compound  symmetry  system  method  remark  result  measured
Mg3NiF8  P2/m, no. 10  -  HSE06  -  calculated ε(lowest unoccupied) − ε(highest occupied) 6.411 eV; maximum local spin moment 1.796 μ_B  -
ordered W0.5Mo0.5Se2  -  isolated sheet  optB88-vdW  -  ionization potential 5.32 eV  -
Sn3PbTe4  Pm-3m, no. 221  -  PBE  -  Debye temperature Θ_D from the average sound velocity 204.5 K  -
ordered W0.5Mo0.5OS  P-6m2, no. 187  Sb_Mo center, (0001) biaxial strain ε_∥ = -1% (ordered-cell indexing), 1 of 4 sublattice sites  PBE+D3(BJ)  -  substitutional energy 4.91 eV  -
InGaP2  R-3m  neutral In vacancy, 28-atom cell, from the pure elements  PBEsol  -  defect formation enthalpy ΔH_f 1.96 eV  -
HfZrO4  Pc  (010) surface, 15.9 Å film  RPBE  -  ionization potential 7.07 eV  -
ordered Nb3Al0.5Ga0.5  Pm-3, no. 200  -  r2SCAN  -  density of states within about 0.4 eV of the Fermi energy 1.179 states/eV per atom  -
MgGeP2  I-42d  -  PBE  -  average volume per atom 22.6 Å³ per atom  -
Zn4SnGeSi2N8  P1  -  LDA  -  calculated bandgap energy 1.92 eV  -
Cd2Hg6SSeTe6  Pm  -  AM05  doubtful: it includes the strain energy of another functional's geometry  formation energy -0.24 eV atom⁻¹  -
Cd3SSe2  Imm2  -  r2SCAN  -  formation energy -0.76 eV atom⁻¹  -
delafossite InCuO2  R-3m  -  MACE-MPA-0 (machine-learned potential)  -  average volume per atom 14.4 Å³ per atom  volume 13.60 Å³/atom (diffraction)
CdSnSi2O7  C2, no. 5  -  mBJ  -  hole conductivity effective mass (directional harmonic mean) 1.918 m0  -
(110) rock-salt lead(II) selenide surface  Fm-3m, no. 225  slab thickness = 4.4 Å  LDA  -  ionization potential 4.96 eV  -
Zn5CdS2Se4  R3  -  Stillinger-Weber (force field)  -  C44 30.97 GPa; highest Γ-point phonon frequency of the simulation cell 432.5 cm-1; mixing energy relative to Cd3SSe2 and Zn3SSe2 in the R3 structure 10.51 meV per atom; ν_VRH 0.306; longitudinal sound speed in the polycrystalline material 4.942 km s⁻¹; transverse acoustic velocity v_T in polycrystalline form 2.611 km s⁻¹  -
Mg5ZnO6  C2/m, no. 12  -  PBE0@PBE  -  calculated bandgap energy 6.22 eV  -
2H-tungsten telluride  -  isolated sheet, 1L  PBE  -  ionization potential 4.67 eV  -
TiMoC  P3m1, no. 156  -  PBEsol  doubtful: it includes the strain energy of another functional's geometry  formation energy -0.50 eV atom⁻¹  -
Mg4SeTe3  P-4m2  -  HSE06@PBE  -  calculated width of the largest electronic gap close to E_F 3.073 eV; calculated ε(lowest unoccupied) − ε(highest occupied) 3.073 eV  -
(110) CsCl-type MnV surface  -  slab thickness = 6.0 Å  PET-OMat-S (machine-learned potential)  -  surface energy γ 2.95 J/m²  -
LaH3  Fm-3m  (110) surface, 11.8 Å film  PBE  -  conduction band minimum below the vacuum level 1.86 eV  -
VSiC2  P3m1  (11-20) surface, 6.2 Å film  LDA  -  vacuum work function 4.63 eV  -
Sr  Im-3m  -  PET-MAD-S 1.6 (machine-learned potential)  -  B_0 15 GPa  Sr (Fm-3m): bulk modulus 11.6 GPa (300 K)
ErRuNiSi2  I-4m2, no. 119  -  MACE-MPA-0 (machine-learned potential)  -  min. optical phonon freq. at Γ (imag. as negative) 107.5 cm-1  -